Computed values

MACE-MPA-0 (machine-learned potential) predicts that the point defect Co_Zn^0 (site 1 of 3) in γ-brass Co2Zn11 (26-atom simulation cell, Zn-rich chemical potentials) has an E_f of 0.70 eV.
GGA-PBE gives Ge6NbTa2(001) surface (C222, #21) (slab thickness = 20.5 Å) a surface formation energy of 1.72 J/m².
Experimentally, SiO2 (amorphous) has an ionisation energy of 9.4 eV. HSE06@PBE gives the (110) surface of orthorhombic tridymite (SiO2) (C2221) (13.1 Å film) an ionisation energy of 7.76 eV.
Experimentally, BMo (I41/amd) has a formation enthalpy of -103.9 kJ/mol (powder, 298 K). r2SCAN meta-GGA predicts that alpha-BMo (remark: doubtful: it includes the strain energy of another functional's geometry) has a heat of formation of -0.52 eV atom⁻¹.
GGA-PBEsol gives Sb substituting for Sn (site 1 of 2) in Sn3GeO8 (C2/m) (1 in 12) a ΔE_sub of 1.28 eV.
GGA-PBE predicts that a slab model of the (001) surface of HNi (approximately 7 Å thick, with Co on the outermost Ni sites) has an electronic DOS in a window of about ±0.2 eV centered on the Fermi energy of 0.863 states/eV per atom, a near-E_F spin polarization of -66.04 % and a maximum local spin moment of 1.389 μ_B.
GGA-PBE gives GaAl5As2P4 (Pm) a cell volume per atom of 21.7 Å³ per atom.
HSE06 hybrid DFT gives Hf2S3Se (P3m1, #156) a calculated widest gap in the density of states around E_F of 1.385 eV and a calculated gap between the highest occupied and lowest unoccupied levels of 1.385 eV.
HSE06 hybrid DFT predicts that VOCl (Pmmn) has a magnetization M of 0.67 μB per atom.
r2SCAN meta-GGA predicts that NiPtSi2(010) surface (Pmn2_1, #31) (slab thickness = 10.8 Å) (remark: doubtful: it includes the strain energy of another functional's geometry) has a surface formation energy of 1.92 J/m².
GGA-PBEsol gives GeSiW(100) surface (Cmcm, #63) (slab thickness = 4.6 Å) a surface formation energy of 2.14 J/m².
WC gives rocksalt LuN(110) surface (slab thickness = 10.1 Å) (remark: doubtful: it includes the strain energy of another functional's geometry) a surface formation energy of 2.60 J/m².